DFT results

Formula; Space group; Case; Method; Remark; Result; measured
Sr2CdPBi; Cmc2_1; constrained to the Ca2CdPBi lattice; HSE06 hybrid DFT; -; "energy at which optical absorption first reaches 10 per micrometre 2.147 eV; reflectance at 589 nm 37.70 %; 589 nm refractive index 4.136; optical extinction coefficient at a wavelength of 589 nm 0.423; 193 nm refractive index 1.215; optical extinction coefficient at a wavelength of 193 nm 2.015"; -
anatase titanium(IV) oxide; I4_1/amd; -; GFN1-xTB (tight binding); -; theoretical minimum vertical band gap 1.776 eV; smallest direct gap = 3.98 eV (anatase, experiment quoted from earlier work)
B5PAs4; R3m; -; r2SCAN meta-GGA; -; formation energy -0.17 eV atom⁻¹; -
C4H9N; P2_1/c; +6.75% [100]/[010] shear strain; non-SCC DFTB+LJ (tight binding); doubtful: the cell may not be fully relaxed; theoretical band gap Eg 13.59 eV; -
Zr5Sb4; P63/mcm; -1% biaxial strain in the (11-20) plane; DFT (PBEsol); -; "electronic DOS in a window of about ±0.4 eV centered on the Fermi energy 0.585 states/eV per atom; total energy per atom referenced to zero strain 2.822 meV per atom; direction-averaged in-plane stress σip (positive for tension) -2.132 GPa"; -
Ta2WAl; P4/mmm; -; r2SCAN meta-GGA; -; bulk modulus K 208 GPa; -
ScInGaTiO6; R3; -; r2SCAN meta-GGA; -; formation energy -2.66 eV atom⁻¹; -
Sn2VTe4; P-1; -; PET-OMat-S (machine-learned potential); -; formation energy -0.21 eV atom⁻¹; -
W2CoPt4Cu; P4/mmm; -; r2SCAN meta-GGA; -; net magnetic moment μ 0.44 Bohr magnetons per atom; -
Sr2Ga2Bi; Cmmm; under biaxial strain of +3% in the (001) plane; MACE-MPA-0 (machine-learned potential); -; "total energy per atom referenced to zero strain 8.858 meV per atom; direction-averaged in-plane stress σip (positive for tension) 1.383 GPa"; -
BaCuGa3; I4mm; -; DFT-LDA; -; electronic DOS in a window of about ±0.2 eV centered on the Fermi energy 0.423 states/eV per atom; -
Ir2Ga5; C2/c; -; r2SCAN meta-GGA; -; electronic DOS in a window of about ±0.4 eV centered on the Fermi energy 0.167 states/eV per atom; -
Ag2Cu2CrTe4; C2/m; on the lattice of Na2Cu2CrTe4; DFT (PBEsol); -; net magnetic moment μ 0.31 Bohr magnetons per atom; -
wolframite-type InVO4; P2/c; +1% biaxial strain in the (100) plane; HSE06 hybrid DFT; -; theoretical band gap Eg 2.96 eV; -
ordered NiS0.5Se0.5; I-4m2; -; PBEsol+DMFT; -; theoretical band gap Eg 0.00 eV; -
Cu2HgSiSeS2Te; Cm; -; DFT (PBEsol); -; Debye temperature from elastic wave velocities 242.5 K; -
BaGe3O4; P-62c; -; r2SCAN meta-GGA; -; "cell parameter a 7.417 Å; cell length c 5.704 Å; mass density 5.123 g/cm3; ⟨dNN⟩ 2.016 Å; shortest Ba–neighbor distance in the first coordination shell 2.746 Å; longest Ba bond length in the first coordination shell 2.852 Å"; -
AlB2-type molybdenum diboride; -; -; rev-vdW-DF2; -; "electronic DOS in a window of about ±0.2 eV centered on the Fermi energy 0.503 states/eV per atom; mean Fermi velocity ⟨vF⟩ 6.422 10⁵ m/s; G_Hill 167.9 GPa; E_VRH 424.8 GPa; elastic stiffness constant C11 595.0 GPa; elastic stiffness constant C12 127.8 GPa"; MoB2 (phase not stated): Young's modulus = 569 GPa
VZnGa2; I-4m2; +1.2% uniaxial strain along [001]; HSE06 hybrid DFT; -; theoretical band gap Eg 0.00 eV; -
silicon(IV) sulfide; P6_322; -; HSE06+D3(BJ); -; theoretical minimum vertical band gap 2.828 eV; -
Pb2Ge5SeTe6; R3m; -; DFT (PBEsol); -; formation energy -0.18 eV atom⁻¹; -
Mn3Co4Sn2; P-3m1; -; r2SCAN meta-GGA; doubtful: it includes the strain energy of another functional's geometry; formation energy -0.08 eV atom⁻¹; -
B2NSb; -; nanosheet, both in-plane lattice constants changed by +1.5%; r2SCAN meta-GGA; -; IP 4.75 eV; -
Ti3Mo5; Im-3m; constrained to the V3Mo5 lattice; TM; -; electronic DOS in a window of about ±0.2 eV centered on the Fermi energy 1.205 states/eV per atom; -
SrScPt2Ga2; P-3m1; -; vdW-DF2; -; minimum optical phonon frequency ω_min at the Γ point (imaginary modes negative) 53.26 cm⁻¹; -
ordered Ta0.5Nb0.5CoSi2; P-4m2; constrained to the TaNbCo2Al4 lattice; OFR2; -; theoretical band gap Eg 0.00 eV; -
Ar; Fm-3m; at 4 GPa; r²SCAN+D3(BJ); -; bulk modulus K 25 GPa; Ar (fcc, Fm-3m) at ambient pressure: bulk modulus = 2.7 GPa (low temperature)
VTaCSe2; P3m1; -; rVV10; -; average volume per atom 16.7 A^3/atom; -
Cr3Rh13; Amm2; at 8 GPa; r2SCAN meta-GGA; doubtful; average volume per atom 13.2 A^3/atom; -
GaVO4; Cmcm; on the lattice of AlVO4; r2SCAN meta-GGA; -; direction-averaged hole mass mh (harmonic mean) 1.414 mₑ; -
Y5Ge2O12; C2/m; -3.6% uniaxial strain along [100]; DFT (PBEsol); -; average volume per atom 12.4 A^3/atom; -
Ir5RhCo10; C222; -; DFT (PBEsol); -; formation energy 0.04 eV atom⁻¹; -